formula & space group & case & method & remark & calculated bandgap energy [eV] & lab value \\
\hline
Ca₂TeF₂ & P3̄m1, no. 164 & biaxially strained by -1% in the (112̄0) plane & HSE & - & 2.44 & - \\
Ag₄In₃Sn₂Sb & P3m1, no. 156 & - & GGA-PBEsol & - & 0.00 & - \\
NaLiRaSnS₄ & I4̄, no. 82 & fixed NaLiRaSnSe₄ cell & HSE & - & 3.37 & - \\
Tl-2212 (Ba₂CaCu₂Tl₂O₈) & - & pressure: 4 GPa & SG4 & - & 0.00 & - \\
Mn5Ga2Ge & I-4m2 & +1% biaxial strain in the (001) plane & HSE & not the ground state & 0.00 & - \\
C₁₀H₁₈ & P2₁/c, no. 14 & pressure: 1.5 GPa & TM & - & 6.27 & - \\
RbSeO₂F & P2₁/m, no. 11 & biaxially strained by +1.6% in the (001) plane & GGA-PBEsol & - & 3.35 & - \\
SrCd₂Sn₂ & P2₁/m, no. 11 & fixed SrZn₂Sn₂ cell & LDA & - & 0.00 & - \\
Ti₃MoCo₂Si₃ & Amm2, no. 38 & biaxially strained by -1% in the (001) plane & HSEsol+SOC & - & 0.00 & - \\
FePdMn₂N & P4/mmm, no. 123 & - & PBEsol+DMFT & - & 0.00 & - \\
thortveitite-type indium pyrosilicate & - & - & DD-PBE0 & - & 5.95 & - \\
CrTi₃C₂N₂ & P6̄m2, no. 187 & fixed CrMo₃C₂N₂ cell & GGA-PBEsol & - & 0.00 & - \\
ScGa₂Al₄P₇ & Imm2, no. 44 & - & r²SCAN & - & 1.37 & - \\
Hf₂WS₂Se₄ & P3m1, no. 156 & under uniaxial strain of -2.4% in the [11̄00] direction & r2SCAN+rVV10 & - & 0.00 & - \\
MnCo2Ge & Fm-3m & -2% biaxial strain in the (111) plane & rVV10 & - & 0.00 & unstrained MnCo2Ge (L21 Heusler, Fm-3m): band gap = 0 eV (metallic, no gap) \\
TaCoAg₂Al₄ & P4/mmm, no. 123 & - & LDA & - & 0.00 & - \\
HfNi₃Si₄ & Pm, no. 6 & biaxially strained by -3% in the (010) plane & HSE & - & 0.00 & - \\
Nb₂O₅ (niobia) & C2/m, no. 12 & [100], [010] shear strain component = +3.38% & rSCAN & - & 3.10 & unstrained Nb2O5 (amorphous): band gap = 3.4 eV \\
ordered K₀.₅Li₀.₅NbS₃ & R3, no. 146 & biaxially strained by +3% in the (101̄0) plane & HSE & - & 1.99 & - \\
RuPtCuAl & F4̄3m, no. 216 & - & HSEsol & - & 0.00 & - \\
CdAl4P4Te & R3m & on the lattice of CdAl4P4Se & PBE0-1/3 & - & 1.91 & - \\
Cs₂KMoCl₆ & Fm3̄m, no. 225 & - & PBEsol+DMFT & - & 2.35 & - \\
C₁₀H₁₄FeN₄O₁₂ & P1̄, no. 2 & pressure: 8 GPa & PBEsol+SOC & doubtful: the gap is so narrow that the bands may be crossed or inverted & 0.09 & - \\
Pb₅SnS₃Te₃ & P3m1, no. 156 & - & HSE & - & 0.76 & - \\
Y₂AuPt₃ & P4mm, no. 99 & fixed Y₂AuAg₃ cell & HSE12 & - & 0.00 & - \\
YFe₂S₆ & P3̄1m, no. 162 & - & r²SCAN & - & 0.00 & - \\
VI₃ (vanadium(III) iodide) & C2/m, no. 12 & - & HSE06+D3(BJ) & - & 1.48 & VI3 (phase not stated): band gap = 0.7 eV (bulk) \\
ZrSc2Pt3In3 & Amm2 & - & HSE & - & 0.00 & - \\
GeIBr₂ & C2/m, no. 12 & pressure: 2 GPa & HSE06+D3 & - & 3.05 & - \\
La₄Y₃AlO₁₂ & P1̄, no. 2 & biaxially strained by -2.4% in the (100) plane & HSE & - & 6.03 & - \\
RbAlSe₂O₈ & P3̄m1, no. 164 & - & mBJ & - & 5.33 & - \\
TaCu₆Al₅ & Cmmm, no. 65 & (001) in-plane biaxial strain of +2.4%, no out-of-plane cell relaxation & HSE & - & 0.00 & - \\